Compound; Symmetry; Functional; Remark; Result; measured
Na2BaO2; P-3m1; HSE; -; theoretical least direct gap 4.47 eV; -
RbClO4; F-43m; HSE; -; "theoretical least direct gap 7.13 eV; density 2.63 g/cm³; energy above competing phases 87 meV/atom"; RbClO4 (Pnma): density 3.04 g/cm³ (298 K)
LiTa(BO3)2; R-3; HSE; -; "theoretical least direct gap 5.78 eV; theoretical band gap with spin-orbit coupling 5.69 eV"; -
AlCaSiH; P3m1; r²SCAN+rVV10; -; theoretical least direct gap 1.47 eV; -
NaHfReH6; F-43m; HSE; -; theoretical least direct gap 3.50 eV; -
IBr; Cmcm; HSE06+D3; -; "theoretical least direct gap 2.56 eV; density 4.81 g/cm³"; IBr (orthorhombic, Cmc21): density 4.3 g/cm³ (298 K)
monoclinic Sm2SiO4Te; -; r²SCAN; 4f levels left out; theoretical least direct gap 2.08 eV; -
SrNb2O6; C2/m; HSE; -; theoretical least direct gap 5.21 eV; SrNb2O6 (P21/c): band gap 4.18 eV (powder, UV-vis diffuse reflectance absorption edge)
FeOCl-type TiNI; -; HSE; -; theoretical least direct gap 0.54 eV; -
PbBa2; Pnma; HSE; -; theoretical least direct gap 0.37 eV; -
SbClF2; P21/m; HSE; -; theoretical least direct gap 5.25 eV; -
Ta2O5; I41/amd; GGA-PBEsol; -; theoretical least direct gap 2.81 eV; Ta2O5 (Amm2): band gap 4.0 eV (powder, diffuse reflectance)
RbSbO3; I41md; r²SCAN; -; theoretical least direct gap 2.09 eV; -
InZrCl4F; Pmmn; HSE; -; theoretical least direct gap 3.38 eV; -
CaSiF6; R-3; HSE; -; theoretical least direct gap 10.19 eV; -
NaMnBi; P4/nmm; r²SCAN; -; theoretical least direct gap 0.87 eV; -
KPO3; Pnma; HSE; -; theoretical least direct gap 6.80 eV; -
CrInCs2I6; Fm-3m; HSE; -; theoretical least direct gap 0.95 eV; -
BiLaSe3; Pnma; HSE; -; theoretical least direct gap 1.78 eV; -
Mg2BaSe3; Cmc21; HSE; -; theoretical least direct gap 3.48 eV; -
BiPbO2I; Cmmm; HSE; -; "theoretical least direct gap 3.22 eV; density 8.37 g/cm³"; -
WBa2O5; Pnma; r²SCAN; -; theoretical least direct gap 3.32 eV; band gap 3.9 eV (powder, UV-vis diffuse reflectance)
ThBaF6; Pm-3; HSE; -; theoretical least direct gap 6.55 eV; -
AlGaCl6; P312; HSE; -; theoretical least direct gap 5.27 eV; -
Cu2LiNaO4; P-1; HSE; -; theoretical least direct gap 2.78 eV; -
Na3BO3; Imm2; r²SCAN; -; theoretical least direct gap 4.20 eV; -
AuI; P4/nmm; HSE06+D3; -; "theoretical least direct gap 0.90 eV; density 9.73 g/cm³; energy above competing phases 124 meV/atom"; AuI (tetragonal, P42/ncm): density 8.25 g/cm³
BeZrN2; P3m1; HSE; -; theoretical least direct gap 3.61 eV; -
Sr8H8I5Br3; P4mm; HSE; -; theoretical least direct gap 4.40 eV; -
KTa(PO4)2; C2/c; r²SCAN; -; theoretical least direct gap 4.11 eV; -
HfBa3Sb2O9; P3m1; HSE; -; "theoretical least direct gap 3.26 eV; theoretical band gap with spin-orbit coupling 2.70 eV"; -
HgNa2O2; I4/mmm; r²SCAN+rVV10; -; theoretical least direct gap 2.09 eV; -